Computed values

Experimentally, Sc3InB (Pm-3m) has a volume of 18.96 Å³/atom (diffraction). DFT-LDA gives antiperovskite Sc3InB in Pm-3m a volume per atom of 19.2 Å³ per atom.